intermetallic ZrIr7 [Fm-3m, cubic], +1% uniaxial strain along [110]; GFN1-xTB (tight binding); cell volume per atom 17 Å³ per atom
Ga2AlN2P [P3m1], at 20 GPa; r²SCAN; cell volume per atom 12 Å³ per atom
magnesium aluminum silicide (Mg2AlSi2) [Immm, orthorhombic], -1.6% uniaxial strain along [010]; CHGNet 0.3.0 (machine-learned potential); cell volume per atom 19 Å³ per atom
intermetallic Rh4Zn3Sn [I4/mmm, tetragonal]; SCAN+rVV10; cell volume per atom 14 Å³ per atom
RhPdO2 delafossite, -0.8% uniaxial strain along [0001]; GGA-PBEsol; cell volume per atom 12 Å³ per atom
V5Mn4Cu [P4/mmm], at 9 GPa; r²SCAN; cell volume per atom 11 Å³ per atom
CaTi2O4-type MgAl2O4; r²SCAN; cell volume per atom 8 Å³ per atom; vs lab value: MgAl2O4 (Fd-3m): volume 9.45 Å³/atom (diffraction)
ScPO4 [P6222, hexagonal]; MACE-MPA-0 (machine-learned potential); cell volume per atom 18 Å³ per atom; vs lab value: ScPO4 (I41/amd): volume 10.43 Å³/atom (diffraction)
intermetallic Zr5Cu3 [P4/mmm, tetragonal], +1% biaxial strain in the (001) plane; r²SCAN; cell volume per atom 19 Å³ per atom
scandium silver tin selenide (ScAgSn2Se4) [P-1, triclinic], P2/m order; r²SCAN; cell volume per atom 25 Å³ per atom
intermetallic TiMo2Al2 [P4/mbm, tetragonal], -3.6% biaxial strain in the (110) plane; HSE; cell volume per atom 14 Å³ per atom
intermetallic Nb2VPt [P42/mmc, tetragonal], spins alternating (001) planes; HSEsol; cell volume per atom 16 Å³ per atom